Calculations on GeSn₅O₆ (space group Cm) (fixed CdSn₅O₆ cell) with LAK yield a calculated band gap of 0.87 eV.
Calculations on KH3F4 (space group R-3c) with HSE06@PBE yield a calculated band gap of 9.57 eV.
Calculations on ZnCdSeTe (space group P3m1) (+1% biaxial strain in (0001), no Poisson relaxation) with HSE06 yield a calculated band gap of 0.48 eV.
In experiments on MgZn2O3 (alloy, P63mc), the band gap is 3.99 eV (film, optical transmission). With HSE06@PBE, we obtain for MgZn2O3 (space group Cm) (-1.2% biaxial strain in the (100) plane) a calculated band gap of 3.39 eV.
With LDA, we obtain for NiTi₅BSi₂ (space group Amm2) a calculated band gap of 0.00 eV.
Calculations on HfBa₂O₄ (space group I4/mmm) (P = 12 GPa) with HSE06@PBE yield a calculated band gap of 4.91 eV.
Calculations on ReW₃S₈ (space group Pmm2) (+2.4% strain along [001], no Poisson relaxation) with LDA yield a calculated band gap of 0.00 eV.
Calculations on Al₈Cu₄Sc (space group I4/mmm) with rSCAN yield a calculated band gap of 0.00 eV.
Experimentally, (In0.25Ga0.75)2O3 (alloy) has a band gap of 4.55 eV (film). With PBE+D3(BJ), we obtain for Ga₃InO₆ (space group Cm) (under biaxial strain of +4.5% in the (001) plane) a calculated band gap of 0.92 eV.
With RPBE, we obtain for TiSnPb₂O₆ (space group Amm2) a calculated band gap of 2.08 eV.
Calculations on zinc silicon nitride (space group R3̄m) (+3.6% [0001]/[112̄0] shear strain) with GLLB-SC yield a calculated band gap of 3.50 eV.
Calculations on MgTe3 (space group P-421m) with HSE06@PBE yield a calculated band gap of 0.99 eV.
Calculations on TiZrSr₂O₆ (space group P4mm) (fixed Ba₂ZrTiO₆ cell) with HSE06 yield a calculated band gap of 4.10 eV.
In the lab, unstrained InS (orthorhombic, Pnnm) shows a band gap of 2.11 eV (single crystal, 10 K, optical absorption). Calculations on indium monosulfide (space group P6̄m2) (fixed InSe cell) with LDA yield a calculated band gap of 0.15 eV.
Experimentally, unstrained TiSi (Pnma) has a band gap of 0 eV (metallic, no gap). With PBE, we obtain for TiSi (space group Cmmm) (+2% uniaxial strain along [100], other dimensions held) a calculated band gap of 0.00 eV.
Calculations on Hf3ZrS4Se4 (space group P3m1) (+0.8% biaxial strain in the (0001) plane) with HSE06@PBE yield a calculated band gap of 1.45 eV.